Task: estimate the PET-MAD-S 1.6 (machine-learned potential) result for Cd2PbSiAs4 (I-42m).
Answer: cell volume per atom 26.9 A^3/atom

Task: estimate the PBEsol result for Nb3WTi2C6 (C2/m).
Answer: cell volume per atom 10.5 A^3/atom

Q: What does SevenNet-0 (machine-learned potential) give for Mg4HgO5 (I4/m)?
A: The cell volume per atom is 10.9 A^3/atom.

Q: What does HSE06 give for CdInAsS (R3m)?
A: The cell volume per atom is 27.0 A^3/atom.

Q: What does r2SCAN give for Ba2Zn7Tl (P-4m2)?
A: The cell volume per atom is 23.1 A^3/atom.

Task: estimate the HSE06 result for Cr3Cu (Cmmm).
Answer: cell volume per atom 11.3 A^3/atom

Task: estimate the HSE06 result for Cu2CdSiS4 (Pmn21) (-0.75% biaxial strain in the (010) plane).
Answer: cell volume per atom 19.3 A^3/atom
In experiments on unstrained Cu2CdSiS4 (Pmn21), the volume is 19.24 Å³/atom (diffraction).

Q: What does HSE06 give for Zr4MoGa3 (I4/mcm) (pressure: 16 GPa)?
A: The cell volume per atom is 16.9 A^3/atom.

Q: What does PBEsol give for InAlBi2 (Amm2)?
A: The cell volume per atom is 34.9 A^3/atom.

Q: What does optPBE-vdW give for Zn2SbTi3O8 (R-3m)?
A: The cell volume per atom is 12.0 A^3/atom.

Task: estimate the HSE06 result for Cu2CdO4 (I4_1/a) (-1.5% (001) biaxial strain).
Answer: cell volume per atom 10.6 A^3/atom

Task: estimate the r²SCAN+D3(BJ) result for AgSb2Br12 (P-1) (-1.2% (001) biaxial strain).
Answer: cell volume per atom 30.3 A^3/atom

Q: What does rev-vdW-DF2 give for As4Te5 (P21/m)?
A: The cell volume per atom is 32.0 A^3/atom.

Task: estimate the HSE06 result for CsIBr (C2/m) (ordered C2/m structure with 100% unlike-atom pairs).
Answer: cell volume per atom 53.0 A^3/atom

Task: estimate the CHGNet 0.3.0+D3(BJ) (machine-learned potential) result for WS2 (P-6m2).
Answer: cell volume per atom 18.0 A^3/atom
In experiments on WS2 (R3m), the volume is 17.74 Å³/atom (diffraction).

Q: What does HSE06 give for ScMnGe (P-62m)?
A: The cell volume per atom is 18.2 A^3/atom.

Q: What does PBEsol give for MgCo2AsP (I4mm)?
A: The cell volume per atom is 13.5 A^3/atom.

Q: What does MACE-MPA-0+D3(BJ) (machine-learned potential) give for WAlO4 (C2/m) (-1.2% (001) biaxial strain) (remark: doubtful)?
A: The cell volume per atom is 10.3 A^3/atom.
Experimentally, unstrained WAlO4 (C2/m) has a volume of 9.78 Å³/atom (diffraction).

Q: What does PBEsol give for Sr2Bi2O7 (C2/m)?
A: The cell volume per atom is 19.4 A^3/atom.

Q: What does r2SCAN give for CuSnGeO5 (C2/c)?
A: The cell volume per atom is 12.0 A^3/atom.

Q: What does AM05 give for CaZnSeTe (R3m)?
A: The cell volume per atom is 31.6 A^3/atom.

Task: estimate the HSE06 result for CoAg2Cu2Al5 (Cm).
Answer: cell volume per atom 15.0 A^3/atom

Q: What does OFR2 give for Cd4SSe2Te (P4/mmm) (at 4.5 GPa)?
A: The cell volume per atom is 21.8 A^3/atom.

Task: estimate the PBEsol result for BaSrCa4P2Sb2 (I4mm).
Answer: cell volume per atom 35.3 A^3/atom

Task: estimate the SevenNet-l3i5 (machine-learned potential) result for Ir3Sn7 (Im-3m).
Answer: cell volume per atom 21.6 A^3/atom
Experimentally, it has a volume of 20.45 Å³/atom (diffraction).

Task: estimate the r2SCAN result for InGa5P2Sb4 (P3m1) (+1.5% biaxial strain in the (0001) plane).
Answer: cell volume per atom 27.5 A^3/atom

Task: estimate the PBEsol result for Y6WS12 (R-3) (-1.6% (0001) biaxial strain).
Answer: cell volume per atom 22.0 A^3/atom

Task: estimate the r2SCAN result for CrSi (P2_1/c) (-2% uniaxial deformation along [100]).
Answer: cell volume per atom 11.6 A^3/atom
In experiments on unstrained CrSi (P213), the volume is 12.33 Å³/atom (diffraction).

Task: estimate the PBEsol result for HfZrO2Se2 (Pmm2) (pressure: 10 GPa).
Answer: cell volume per atom 17.9 A^3/atom

Task: estimate the PBEsol result for Fe3Pt8 (C2/m).
Answer: cell volume per atom 14.3 A^3/atom

Task: estimate the PBEsol result for MgPb3S4 (C2/m) (-1% (001) biaxial strain).
Answer: cell volume per atom 23.4 A^3/atom

Q: What does PBEsol give for Ag2CoSiTe4 (I-42m) (+1.6% (001) biaxial strain)?
A: The cell volume per atom is 27.7 A^3/atom.